Cd8S6TeSe in Pm, No. 6 by r2SCAN meta-GGA -> mean Cd-site bond distance (CN = 4) 2.600 Å
C12H12Cl4N2Pt in P-1 by HISS -> calculated energy gap 2.44 eV
Sr4Al5Sn in Amm2 by SevenNet-0 (machine-learned potential) -> formation energy per atom -0.29 eV/atom
IrCo6Ni5 in Cmmm, No. 65, uniaxially strained by +4.5% along [001] by HISS (remark: doubtful: the run may have ended in a false, metastable or unconverged electronic or spin state) -> mean density of states in a window of roughly ±0.4 eV centred on E_F 0.330 states/eV per atom, spin polarization near E_F -36.06 %, largest local spin magnetic moment μ_spin 2.274 Bohr magnetons
BaLaFeBiO6 in Cm by BLYP -> net magnetic moment μ 0.40 μB/atom
ZnYAlSeTe3 in P1 by DFT (PBEsol) (remark: doubtful) -> CBM effective mass 0.38 m₀
CuZnO2 in Pmmn by MACE-MPA-0 (machine-learned potential) -> mean atomic volume 9.9 Å3/atom
Sc4Ta2O11 in P-1, No. 2 by SevenNet-l3i5 (machine-learned potential) -> mean atomic volume 11.4 Å3/atom
In3Ag2Co2Sb3 in P3m1, No. 156, uniaxially strained by -2.4% along [1-100] by PET-OMat-S (machine-learned potential) -> ΔE vs. the undeformed cell 2.319 meV per atom, uniaxial stress (tension positive) -1.339 GPa
Sr2ScIn3O8 in R-3m, No. 166, at the lattice parameters of Sr2In3GaO8 by r²SCAN+rVV10 -> CBM effective mass 0.34 m₀
GaAlBAs3 in Cm, No. 8, at the lattice parameters of GaAlBP3 by SevenNet-0 (machine-learned potential) -> isotropic shear modulus μ (Hill approximation) 21.37 GPa, VRH-averaged elastic modulus E 60.59 GPa, polycrystalline Poisson's ratio ν (Hill average) 0.418, isotropic aggregate V_P 5.354 km/s, polycrystalline transverse sound velocity 2.012 km/s, Debye temperature Θ_D from the average sound velocity 262.2 K
LaWO4 in I4_1/a, No. 88 by HSE06 hybrid DFT (remark: doubtful: a missing or small moment may come from starting with too little spin, or none) -> calculated energy gap 0.00 eV
In2AlGaS4 in P1, No. 1 by PET-OMAD-S (machine-learned potential) -> mean atomic volume 23.2 Å3/atom
LiAg2VS3Se in Cm, No. 8 by DFT (PBEsol) (remark: doubtful) -> static ε_r 5.8
POF in P2_1, No. 4, uniaxial ε_[001] = +3.6%, ε_⊥ = 0 by SG4 -> CBM effective mass 1.55 m₀
Mg6Zn3HgS2Te8 in Cm, No. 8, (100)-plane biaxial strain: -1% by r2SCAN meta-GGA -> mean atomic volume 29.8 Å3/atom
Sr2RuAlO6 in Fm-3m, No. 225, (001)-plane biaxial strain: +2% by DFT (PBEsol) (remark: not the ground state) -> calculated energy gap 0.00 eV
ζ-Ti4N3 by DFT (PBEsol) -> mean atomic volume 10.5 Å3/atom
MnIrCoSn in F-43m, +2% uniaxial strain along [110] by r2SCAN meta-GGA -> net magnetic moment μ 1.27 μB/atom
Nb3Mo5 in Imm2, No. 44 by DFT (PBEsol) -> bulk modulus B 243 GPa
NiTi in P-3, No. 147, uniaxially strained by -0.5% along [0001] by MACE-MPA-0 (machine-learned potential) -> mean atomic volume 13.6 Å3/atom; vs experiment: unstrained NiTi (P-3): volume 13.66 Å³/atom (diffraction)
Mg2CdZnS4 in P3m1, No. 156, (0001)-plane biaxial strain: +1.2% by TASK -> CBM effective mass 0.32 m₀
anti-rutile Ti2N by WC -> mean density of states in a window of roughly ±0.2 eV centred on E_F 0.496 states/eV per atom
CaPb3 in Pm-3m, No. 221, (001)-plane biaxial strain: -2% by DFT (PBEsol) -> lowest zone-centre optic mode frequency (negative when imaginary) 40.22 cm-1
TiWB2 in Amm2, No. 38 by r2SCAN meta-GGA -> unit-cell edge length a 3.074 Å, b-axis lattice constant 3.174 Å, c-axis length 8.416 Å, theoretical density 10.24 g/cm3, average nearest-neighbor distance 2.084 Å
CrMnSe4 in C2/m, No. 12 by MACE-MPA-0 (machine-learned potential) (remark: doubtful: it includes the strain energy of another functional's geometry) -> formation energy per atom -0.46 eV/atom
PbCd2Se3 in C2/c by r2SCAN meta-GGA -> unit-cell edge length a 7.154 Å, b-axis lattice constant 12.47 Å, c-axis length 7.132 Å, theoretical density 7.378 g/cm3, average nearest-neighbor distance 2.835 Å, lattice parameter β (conventional cell) 108.9 deg
Li2Ge2Se3 in C2/m by DFT (PBEsol) -> isotropic shear modulus μ (Hill approximation) 16.65 GPa, VRH-averaged elastic modulus E 41.17 GPa, polycrystalline Poisson's ratio ν (Hill average) 0.236, isotropic aggregate V_P 3.453 km/s, polycrystalline transverse sound velocity 2.029 km/s
LiAlO2 in P6_3/mmc, No. 194, pressure: 12 GPa by MS-B86bl -> mean atomic volume 9.2 Å3/atom; vs experiment: LiAlO2 (P41212) at ambient pressure: volume 10.43 Å³/atom (345 K, diffraction)
HfCrRuAl in F-43m, No. 216, (111)-plane biaxial strain: +2.4% by rSCAN -> largest local spin magnetic moment μ_spin 3.309 Bohr magnetons
Nb3W4Mo in P4/mmm, No. 123 by r2SCAN meta-GGA -> unit-cell edge length a 3.210 Å, c-axis length 12.88 Å, theoretical density 13.89 g/cm3, average nearest-neighbor distance 2.772 Å, shortest center-to-vertex distance in the Mo coordination polyhedron 2.751 Å, largest Mo–ligand distance in the first coordination shell 2.751 Å
C4H7N3Se2 in P2_1/c, No. 14 by rMS-RPBEl (remark: doubtful: the cells may differ in a second way, such as a distortion that only some of them made, so their differences needn't come from the stated change) -> hole effective mass m_h* harmonically averaged over directions 1.224 m₀